DFT (PBEsol) predicts that tetragonal SrInP (P4/nmm) has an atomic volume of 27.9 Å³/atom.

DFT (r2SCAN) gives monoclinic CoSbO₄ (C2/c) a highest spin moment of any atom of 1.823 Bohr magnetons.

DFT (r2SCAN) predicts that a neutral Mg-on-Co antisite defect (Mg_Co) (site 2 of 3) in rhombohedral CaMg₂Co₉ (R3̄m) (36-atom cell, μi = μi(pure element)) has an E_form of 0.81 eV.

DFT (PBEsol) predicts that Zn substituting for Cu (Zn_Cu) (next to 6 Au and 6 Cu) in tetragonal Au₄Cu₅ (I4/mmm) (sublattice concentration 1/15) has an a-axis lattice constant of 8.088 angstrom, a cell parameter along the c axis of 3.845 angstrom, a mean dopant–neighbour distance over the 12 closest atoms of 2.694 angstrom and a per-atom volume change ΔV/V0 of 0.472 %.

OFR2 gives a neutral Ti-on-Cu antisite defect (Ti_Cu) in cubic TiCo₄Cu (F4̄3m) (supercell of 24 atoms) (remark: doubtful) a density of states within about 0.4 eV of the Fermi energy of 1.109 states/eV per atom, a spin polarization near EF of -47.11 %, a net spin magnetization integrated over the cell of 16.9 Bohr magnetons and a highest spin moment of any atom of 1.347 Bohr magnetons.

MACE-MPA-0 (machine-learned potential) predicts that cubic Lu₂Ge₂O₇ has a formation energy from the elements of -2.82 eV atom⁻¹.

DFT (PBEsol) gives the (100) surface of LuBiO3 (Pnma) (6.1 Å film) an EA of 2.97 eV.

DFT (LDA) gives the hexagonal V₂SiN₂S₂ (112̄0) surface (P6̄m2) (slab thickness = 6.0 Å) (remark: doubtful: it includes the strain energy of another functional's geometry) an E_surf of 2.06 J m-2.

hybrid DFT (HSE06) gives a neutral missing Pd atom (v_Pd) (site 1 of 5) in tetragonal Y₃Pd₁₂Ag (P4/mmm) (supercell of 32 atoms) a density of states within about 0.4 eV of the Fermi energy of 0.395 states/eV per atom.

DFT (PBEsol) predicts that Br substituting for Cl (Br_Cl) (site 2 of 2) in tetragonal Rb₂NiCl₅ (I4mm) (sublattice concentration 1/20) has a net spin magnetization integrated over the cell of 4 Bohr magnetons and a highest spin moment of any atom of 0.658 Bohr magnetons.

WC gives the rhombohedral MgCd₂HgTe₄ (112̄0) surface (R3m) (slab thickness = 6.9 Å) an ionisation energy of 5.29 eV.

hybrid DFT (HSE06) predicts that In substituting for Pb (site 1 of 2) in LiScPb2O6 (R3) (7.14% In) has a net spin magnetization integrated over the cell of 1 Bohr magnetons and a highest spin moment of any atom of 0.196 Bohr magnetons.

MACE-MPA-0 (machine-learned potential) predicts that chalcopyrite ZnSiP₂ has a C44 of 57.35 GPa, a Hill-averaged Poisson ratio of 0.295, a longitudinal sound velocity vl (polycrystalline) of 6.749 km s⁻¹, an isotropic aggregate VS of 3.637 km s⁻¹ and an elastic Debye temperature θD of 448.4 K. Measurements on it find a Debye temperature of 445 K (chalcopyrite, calorimetric, 0 K value, low-temperature specific heat).

DFT (PBEsol) predicts that Y substituting for Sc (site 1 of 2) in CaSc4Se5 (C2/m) (1 in 12) has a substitution energy of -0.29 eV.

OFR2 predicts that the (001) surface of LaTiO3 (C2/m) (11.7 Å film) has an ionisation energy of 2.70 eV.

DFT (PBEsol) gives the monoclinic CdHgZn₂Te₄ (010) surface (Cm) (slab thickness = 4.4 Å) an ionisation energy of 5.49 eV.

DFT (PBEsol) gives a neutral missing W atom (v_W) in hexagonal W₂MoCrN₄ (P6̄m2) (32-atom cell, μi = μi(pure element)) an E_form of -0.07 eV.

DFT (PBEsol) predicts that a neutral Sb-on-Au antisite in AuAgSb (F-43m) (24-atom cell, from the pure elements) has an E_form of 1.17 eV.

HISS predicts that Cl substituting for F (Cl_F) in cubic AgF₃ (Im3̄) (sublattice concentration 1/24) has a density of states within about 0.4 eV of the Fermi energy of 0.186 states/eV per atom.

DFT (PBEsol) gives the monoclinic Sc₂AlN₃ (100) surface (P2₁/m) (slab thickness = 10.6 Å) an E_surf of 3.65 J m-2.

MS1 predicts that monoclinic SrNb₂O₆ (P2₁/c) has a calculated largest Eg near the Fermi energy of 3.485 eV and a calculated HOMO-LUMO gap of 3.485 eV. In the lab, SrNb2O6 (P21/c) shows a band gap of 4.18 eV (powder, UV-vis diffuse reflectance absorption edge).

DFT (r2SCAN) predicts that the tetragonal K₂CdSiTe₄ (100) surface (I4̄2m) (slab thickness = 8.5 Å) has an E_surf of 0.20 J m-2.

DFT (r2SCAN) gives orthorhombic Nb₄BC (Fdd2) an atomic volume of 14.4 Å³/atom.

DFT (r2SCAN) gives In3Ga2PSb4 (R3m) a density of states within about 0.4 eV of the Fermi energy of 0.078 states/eV per atom.

r2SCAN+rVV10 predicts that In3AlAs4 (P3m1) has a calculated minimum direct energy gap of 0.589 eV.

DFT (PBEsol) predicts that a neutral B interstitial (Bᵢ) in monoclinic Y₆BiSe₅ (C2/m) (supercell of 36 atoms) has a density of states within about 0.4 eV of the Fermi energy of 0.431 states/eV per atom.

hybrid DFT (HSE06) gives Ge substituting for Zn in zinc-blende ZnS (F-43m) (1 in 16) (remark: doubtful: it includes the strain energy of another functional's geometry) a substitution energy of 2.70 eV.

DFT (PBEsol) predicts that a neutral Pd-on-Al antisite (13-fold site) in LaRuPd2Al4 (R-3m) (32-atom cell, from the pure elements) has an E_form of 1.24 eV.

DFT (PBEsol) predicts that a neutral missing P atom (v_P) (site 1 of 2) in monoclinic In₅P₂Sb₃ (Cm) (supercell of 40 atoms) (remark: doubtful) has a net spin magnetization integrated over the cell of 0.379 Bohr magnetons and a highest spin moment of any atom of 0.028 Bohr magnetons.

r2SCAN+SOC gives Au5Sn (R32) an atomic volume of 18.2 Å³/atom. Experiment gives it a volume of 17.88 Å³/atom (diffraction).

DFT (r2SCAN) predicts that monoclinic Y₂CoNiSn (Pm) has a calculated band-gap energy of 0.00 eV.

DFT (PBEsol) gives cubic Fe₉S₈ (Fm3̄m) (remark: doubtful) a calculated band-gap energy of 0.00 eV.